Computed values

CHGNet 0.3.0 (machine-learned potential) predicts that monoclinic Br2 Co1 F2 K2 in C2/m, No. 12 (biaxially strained by +1% in the (001) plane) (remark: without LO-TO splitting) has a highest Γ-point phonon frequency of 357 1/cm.
PBEsol gives La4NiPt3Si4 in C2 (remark: without LO-TO splitting) a highest Γ-point phonon frequency of 341 1/cm.
r2SCAN predicts that tetragonal Ba2 Br1 H2 I1 in P4mm, No. 99 (remark: without LO-TO splitting) has a highest Γ-point phonon frequency of 843 1/cm.
PBEsol gives monoclinic Ca2 Ge1 Se4 Sn1 in P2/m, No. 10 (biaxially strained by -0.75% in the (001) plane) (remark: without LO-TO splitting) a highest Γ-point phonon frequency of 222 1/cm.
PET-MAD-S 1.6 (machine-learned potential) gives trigonal N4 Nb1 Ru1 V2 in P3m1, No. 156 (remark: without LO-TO splitting) a highest Γ-point phonon frequency of 653 1/cm.
r2SCAN predicts that Ba2RuZnO6 in Fm-3m (remark: not the ground state; without LO-TO splitting) has a highest Γ-point phonon frequency of 715 1/cm.
PBEsol gives monoclinic C3 Ti2 W2 in C2/m, No. 12 (remark: without LO-TO splitting) a highest Γ-point phonon frequency of 763 1/cm.
Experimentally, unstrained GaTe (monoclinic layered, C2/m) has a highest zone-centre phonon of 283 cm⁻¹ (single crystal, 300 K, micro-Raman). PBEsol gives rocksalt GaTe (shear strain of +4.5% between the [001] and [110] directions) (remark: without LO-TO splitting) a highest Γ-point phonon frequency of 95 1/cm.
r2SCAN predicts that KAgO2 in C2/c (+0.5% biaxial strain in the (001) plane) (remark: without LO-TO splitting) has a highest Γ-point phonon frequency of 596 1/cm.
PET-OMAD-S+D3(BJ) (machine-learned potential) gives trigonal Hg1 Mg1 S3 Zn1 in P3m1, No. 156 (remark: without LO-TO splitting) a highest Γ-point phonon frequency of 378 1/cm.
r2SCAN gives SbSeO in I4/mmm (on the lattice of BiSeO) (remark: without LO-TO splitting) a highest Γ-point phonon frequency of 357 1/cm.
LDA gives SbB3As4 in P-4m2 (remark: without LO-TO splitting) a highest Γ-point phonon frequency of 739 1/cm.
PBEsol gives orthorhombic Ga5 N4 Sb1 in Imm2, No. 44 (constrained to the Ga5N4As lattice) (remark: without LO-TO splitting) a highest Γ-point phonon frequency of 674 1/cm.
r2SCAN gives tetragonal Ba1 O4 Pt1 Rb2 in I-4m2, No. 119 (constrained to the K2BaPtO4 lattice) (remark: without LO-TO splitting) a highest Γ-point phonon frequency of 744 1/cm.
PBEsol gives NaGeO6I in P312 (-3% biaxial strain in the (0001) plane) (remark: without LO-TO splitting) a highest Γ-point phonon frequency of 714 1/cm.
In the lab, InN (F-43m) shows a highest zone-centre phonon of 457 cm⁻¹ (film, Raman scattering). PBEsol predicts that wurtzite InN (remark: without LO-TO splitting) has a highest Γ-point phonon frequency of 562 1/cm.